Formula & Symmetry & System & experimental value & Theory & Remark & Result \\
\hline
Mg₂La₃Au₃Sn & Amm2 & - & - & HSE06 & - & DOS within ~0.4 eV of EF 0.518 states/eV per atom \\
B₃P₂N & Cmcm & - & - & r2SCAN+rVV10 & - & V/N 13.5 Å³/atom \\
(100)-oriented InGaSSe surface & P2/m & 9.4 Å thick layer & - & r2SCAN & - & E_vac − EF 4.79 eV \\
NaMnSi2O6 & C2/c & Pt substituting for Mn, 1 in 4 & - & optPBE-vdW & doubtful: it includes the strain energy of another functional's geometry & substitution energy 4.60 eV \\
W3RhB3 & Cmcm & neutral B vacancy (next to 2 B), 42-atom cell & - & r2SCAN & - & DOS within ~0.4 eV of EF 0.420 states/eV per atom \\
(112̄0)-oriented In₃AlN₃P surface & P3m1 & 7.1 Å thick layer & - & r2SCAN & - & surface energy γ 0.63 J/m2 \\
Zr₈N₃O₂ & C2/m & zirconium-site hafnium (Hf_{Zr}) (next to 2 N and 2 O), 1-in-16 replacement & - & HSE06 & - & DOS within ~0.4 eV of EF 0.361 states/eV per atom \\
(010)-oriented ScBiSe₃ surface & P2₁/m & 7.9 Å thick layer & - & HSEsol & - & CBM depth below vacuum 4.05 eV \\
In₄AlAs₄Sb & I4̄m2 & - & - & SG4 & - & theoretical occupied-unoccupied gap 0.000 eV \\
Ti8Ir2Ga & C2/m & (110) surface, 4.1 Å film & - & HSE06 & doubtful: it includes the strain energy of another functional's geometry & surface energy γ 2.14 J/m2 \\
Ta₅Pd & Cmmm & - & - & BEEF-vdW & - & DOS within ~0.2 eV of EF 0.887 states/eV per atom \\
(010)-oriented Sc₅GeS₅ surface & C2/m & 7.8 Å thick layer & - & HISS & - & theoretical band gap Eg 0.00 eV \\
Pt2Pd9Ag & P4/mmm & neutral Pt vacancy, 24-atom cell, from the pure elements & - & r2SCAN-L & doubtful: it includes the strain energy of another functional's geometry & ΔEf 1.05 eV \\
cubic Laves phase TiCo₂ & - & titanium-site magnesium (Mg_{Ti}), 1-in-8 replacement & - & r2SCAN & - & DOS within ~0.4 eV of EF 1.315 states/eV per atom \\
RbCdGeAs₂ & P1̄ & - & a = 8.269, b = 8.452, c = 8.735 Å (single crystal, 173 K, single-crystal X-ray diffraction, on the paper's own axes) & HSE06 & - & cell parameter a 8.466 Å; lattice parameter b 8.616 Å; unit-cell edge length c 8.809 Å; mass per unit volume 4.886 g/cm³; mean nearest-neighbour distance 2.696 Å; minimum interatomic distance 2.427 Å \\
Cs₂Al₂P₂S & C2/m & - & - & HSE06 & - & formation energy per atom -0.89 eV atom⁻¹ \\
(0001)-oriented FeRh₄Si₂ surface & R3̄m & 6.6 Å thick layer & - & PBEsol & - & mean nearest-neighbour distance 2.428 Å; z_max − z_min of the slab's atomic positions 4.788 Å; minimum interatomic distance 2.394 Å \\
(112̄0)-oriented KScS₂ surface & R3̄m & 3.8 Å thick layer & - & r2SCAN & - & CBM depth below vacuum 2.37 eV \\
Si₄As₃NO₂ & P1 & - & - & SevenNet-0 (machine-learned potential) & - & V/N 18.2 Å³/atom \\
TaTiPtAl3 & P63mc & - & - & BEEF-vdW & - & DOS within ~0.4 eV of EF 0.721 states/eV per atom; mixing enthalpy with respect to P63/mmc Ta₂PtAl₃ and P63/mmc Ti₂PtAl₃ 17.00 meV/atom \\
TaTi₂O₆ & P4₂/mnm & - & - & r2SCAN & - & cell parameter a 4.691 Å; unit-cell edge length c 8.981 Å \\
TiNbSi4 & C2/m & - & - & r2SCAN+D3(BJ) & - & V/N 14.3 Å³/atom \\
HfPdCuIn & F-43m & - & - & PBEsol & - & bulk modulus B 151 GPa \\
(112̄0)-oriented PdAs₂O₆ surface & P3̄1m & 9.8 Å thick layer & - & PBEsol & - & surface energy γ 0.94 J/m2 \\